Computed values

* PbGe2SiS5 in Cm: RPBE calculated smallest direct gap 1.202 eV
* ordered Mg0.5Cd0.5Ti2O4 in F-43m, on the lattice of MgNiTi4O8: GGA-PBEsol density of states within about 0.4 eV of the Fermi level 0.508 states/eV per atom, spin polarisation near the Fermi level -1.47 %, largest spin moment on one atom 0.257 μB
* TaPt3Se8 in P2/m: LDA density of states within about 0.4 eV of the Fermi level 0.374 states/eV per atom
* NaAgTaNbO6 in R3: HSE06@PBE calculated smallest direct gap 4.849 eV
* LaPt5 in P6/mmm, +1.6% uniaxial strain along [1-100], other dimensions held: optB88-vdW energy relative to the unstrained cell 3.954 meV/atom, uniaxial stress, positive in tension 3.922 GPa
* HfTiV2O8 in P2, +1.6% biaxial strain in the (001) plane: GGA-PBE density of states within about 0.4 eV of the Fermi level 0.370 states/eV per atom, spin polarisation near the Fermi level 98.07 %, largest spin moment on one atom 1.065 μB, mean in-plane stress, positive in tension 3.838 GPa
* ZrSi2O6 in C2, -2% uniaxial strain along [100]: GGA-PBE volume 16.2 Å³ per atom
* β-CoGa, +1.6% uniaxial strain along [111], other dimensions held: GGA-PBE (remark: without LO-TO splitting) highest zone-center phonon 228 cm⁻¹
* ordered CrW0.5Mo0.5N2 in P3m1, -1% biaxial strain in the (0001) plane: GGA-PBE volume 9.1 Å³ per atom
* Sr3HfTi2O9 in Cmmm, -2% biaxial strain in the (001) plane: GGA-PBEsol energy relative to the unstrained cell 13.75 meV/atom, mean in-plane stress, positive in tension -8.955 GPa
* PbBrI in R3m, -1.2% biaxial strain in the (0001) plane: LDA calculated band gap 2.22 eV
* Nb7MoN8 in Pmm2: r²SCAN formation energy -1.23 eV per atom
* CaPb2Zr3O9 in Amm2: PBE0@PBE calculated band gap 5.14 eV
* Ca2TiVO6 in P4/mmm: GGA-PBEsol density of states within about 0.2 eV of the Fermi level 0.255 states/eV per atom, spin polarisation near the Fermi level 32.20 %, largest spin moment on one atom 0.358 μB
* ErFeCo3B in P6/mmm: GGA-PBE lattice constant a 5.020 Å, lattice constant c 6.781 Å
* AuInSn in Cm: GGA-PBEsol formation energy -0.13 eV per atom
* OsAl2 in Immm: WC (remark: doubtful: it includes the strain energy of another functional's geometry) formation energy -0.16 eV per atom
* Zr2PtNi in Amm2, +1.5% biaxial strain in the (001) plane: r²SCAN calculated band gap 0.00 eV
* magnesium tin nitride (MgSnN2) in P3m1, on the lattice of MgGeN2: SCAN calculated smallest direct gap 0.569 eV; vs measured: unstrained MgSnN2 (alloy, Fm-3m): band gap 2.3 eV
* CuMnSeTe in R3m: PET-OMat-S (machine-learned potential) (remark: not the ground state) elastic constant C44 22.25 GPa, Poisson's ratio (Hill average) 0.329, longitudinal speed of sound in a polycrystal 3.808 km/s, transverse speed of sound in a polycrystal 1.923 km/s, elastic Debye temperature 236.4 K
* Ge3SSe2 in Immm: LDA calculated band gap 0.00 eV
* WVSeTe3 in P3m1: LDA magnetic moment 0.12 μB per atom
* Ni2Cu5 in C2/m: GGA-PBE density of states within about 0.2 eV of the Fermi level 0.589 states/eV per atom
* wurtzite cadmium telluride: LDA electron effective mass 0.06 electron masses; vs measured: CdTe (F-43m): electron mass 0.11 m_e (density-of-states)